Ti₂Pd₃In (P3̄m1, #164), Zr_Ti defect (next to 3 In, 8 Pd and 3 Ti), 1 in 12 by r2SCAN -> lattice constant a 4.506 Å, lattice constant c 11.24 Å, mean distance from the doped site to its 14 nearest neighbours 3.002 Å, change in volume per atom 1.050 %
Nb₃W₃Mo₂ (R3̄m, #166) by r2SCAN -> lattice constant a 4.540 Å, lattice constant c 22.23 Å
Fe₂O₃, thin (100)-oriented layer, about 10 Å thick by PBEsol -> lattice constant a 4.804 Å, lattice constant b 4.927 Å, mean distance to the nearest neighbour 1.846 Å, height between the outermost atoms 9.086 Å
HfTi₃Ga₂ (Pmc2₁, #26) by r2SCAN -> lattice constant a 3.502 Å, lattice constant b 8.342 Å, lattice constant c 7.143 Å
In₂Al₅P₃As₄ (R3m, #160), Sn_P defect (next to 4 Al), 1 in 9 by r2SCAN -> lattice constant a 4.072 Å, lattice constant c 69.48 Å, mean distance from the doped site to its 4 nearest neighbours 2.640 Å, change in volume per atom 1.864 %
Zn₂Sn₂PSb₃ (C2, #5) by r2SCAN -> lattice constant a 13.71 Å, lattice constant b 6.165 Å, lattice constant c 6.143 Å
Ga₃Al₅As₈ (Pm, #6) by r2SCAN -> lattice constant a 8.026 Å, lattice constant b 4.017 Å, lattice constant c 11.34 Å
Rb₄CdBr₆ (R3̄c, #167) by r2SCAN -> lattice constant a 13.11 Å, lattice constant c 16.36 Å; vs lab value: a = 13.033, c = 16.268 Å (diffraction)
Nb₁₄MoIn (P4/mmm, #123), Ta_Nb defect (site 2 of 5), 1 in 28 by r2SCAN -> lattice constant a 6.609 Å, lattice constant c 6.611 Å, mean distance from the doped site to its 8 nearest neighbours 2.923 Å, change in volume per atom -0.039 %
MgCu₂GeSe₄ (I4̄2m, #121) by r2SCAN -> lattice constant a 5.720 Å, lattice constant c 11.06 Å
LiNbO3-type ZnTiO3 (R3c), Ce substituting for Ti, 1 in 8 by PBEsol -> lattice constant a 5.122 Å, lattice constant c 13.95 Å, mean distance from the doped site to its 3 nearest neighbours 2.151 Å, change in volume per atom 3.726 %
Ti₂ZnN (P6₃/mmc, #194), Hg_Zn defect, 12.5% Hg by r2SCAN -> lattice constant a 3.012 Å, lattice constant c 13.39 Å, mean distance from the doped site to its 12 nearest neighbours 2.937 Å, change in volume per atom 1.062 %
TiAu₂Cu (P4/mmm, #123) by r2SCAN -> lattice constant a 3.030 Å, lattice constant c 6.841 Å, density 13.36 g/cm³, mean distance to the nearest neighbour 2.709 Å, shortest distance between two atoms 2.676 Å
Y₆BiP₂Te₃ (P1̄, #2), Sc_Y defect (next to 1 Bi, 2 P and 3 Te), 1 in 18 by PBEsol -> lattice constant a 4.145 Å, lattice constant b 8.507 Å, lattice constant c 9.430 Å, mean distance from the doped site to its 6 nearest neighbours 2.945 Å, change in volume per atom -0.671 %
WPt9In2 (P4/mmm), Zn substituting for Pt (site 1 of 4), 2.78% Zn by r2SCAN -> lattice constant a 3.994 Å, lattice constant c 11.95 Å, mean distance from the doped site to its 12 nearest neighbours 2.742 Å, change in volume per atom -0.055 %
BaYb2NiO5, (100) film, about 7 Å thick by PBEsol -> lattice constant a 5.616 Å, lattice constant b 11.08 Å, mean distance to the nearest neighbour 2.110 Å, height between the outermost atoms 6.226 Å
Sn₃Ge₂SiN₈ (R3m, #160) by r2SCAN -> lattice constant a 6.056 Å, lattice constant c 14.80 Å
Ba2MgB2O6 (R-3m), Zn substituting for B, 1 in 8 by r2SCAN -> lattice constant a 5.420 Å, lattice constant c 16.55 Å, mean distance from the doped site to its 3 nearest neighbours 1.794 Å, change in volume per atom 2.463 %
LaPo (Fm3̄m, #225) by r2SCAN -> lattice constant a 6.647 Å
Sc₂WBiO₈ (Cmmm, #65), N_O defect (next to 2 Sc and 1 W), 1 in 16 by r2SCAN -> lattice constant a 6.703 Å, lattice constant b 6.883 Å, lattice constant c 6.475 Å, mean distance from the doped site to its 3 nearest neighbours 2.036 Å, change in volume per atom -0.582 %
HfZrSbAs (P-6m2) by r2SCAN -> lattice constant a 3.921 Å, lattice constant c 13.24 Å
MgAu2F8 (P21/c), Cl substituting for F (site 1 of 4), 1 in 32 by r2SCAN -> lattice constant a 5.534 Å, lattice constant b 5.571 Å, lattice constant c 10.89 Å, mean distance from the doped site to its 2 nearest neighbours 2.378 Å, change in volume per atom 3.409 %
NiAs-type TiS, Cl_S defect, 1 in 18 by r2SCAN -> lattice constant a 3.265 Å, lattice constant c 6.442 Å, mean distance from the doped site to its 6 nearest neighbours 2.571 Å, change in volume per atom 0.281 %
Cs₂PdSb₂ (C2/c, #15), Au_Pd defect, 1 in 6 by r2SCAN -> lattice constant a 7.682 Å, lattice constant b 15.26 Å, lattice constant c 6.840 Å, mean distance from the doped site to its 4 nearest neighbours 2.757 Å, change in volume per atom 0.023 %
CdGeAs₂ (P4̄m2, #115) by r2SCAN -> lattice constant a 4.070 Å, lattice constant c 6.144 Å, density 5.464 g/cm³, mean distance to the nearest neighbour 2.519 Å, mean distance from Ge to its 4 nearest neighbours 2.486 Å; vs lab value: CdGeAs2 (chalcopyrite, I-42d): density 5.6 g/cm³ (298 K, crystalline)
rock-salt ThC (Fm-3m), O substituting for C, 1 in 16 by r2SCAN -> lattice constant a 5.355 Å, mean distance from the doped site to its 6 nearest neighbours 2.707 Å, change in volume per atom -0.387 %
Y₂CdSe₄ (I4₁/amd, #141), Sb_Se defect, 1 in 16 by PBEsol -> lattice constant a 8.211 Å, lattice constant c 11.76 Å, mean distance from the doped site to its 4 nearest neighbours 2.957 Å, change in volume per atom 1.208 %
CoV, thin (110)-oriented layer, about 10 Å thick by PBEsol -> lattice constant a 2.858 Å, lattice constant b 4.042 Å, mean distance to the nearest neighbour 2.406 Å, height between the outermost atoms 8.219 Å
Fe₂Pd₈Ag, thin (100)-oriented layer, about 13 Å thick (on the ordered crystal's own axes) by PBEsol -> lattice constant a 3.875 Å, lattice constant b 6.162 Å, mean distance to the nearest neighbour 2.576 Å, height between the outermost atoms 11.98 Å
CrB-type MnB, C_B defect, 25% C by PBEsol -> lattice constant a 2.954 Å, lattice constant b 7.394 Å, lattice constant c 2.895 Å, mean distance from the doped site to its 2 nearest neighbours 1.745 Å, change in volume per atom -1.842 %
Rb₂TeO₂F₄ (I4/m, #87) by r2SCAN -> lattice constant a 5.932 Å, lattice constant c 9.843 Å
TaWSi (Ima2, #46) by r2SCAN -> lattice constant a 5.004 Å, lattice constant b 6.042 Å, lattice constant c 6.048 Å, density 14.27 g/cm³, mean distance to the nearest neighbour 2.556 Å, shortest distance between two atoms 2.502 Å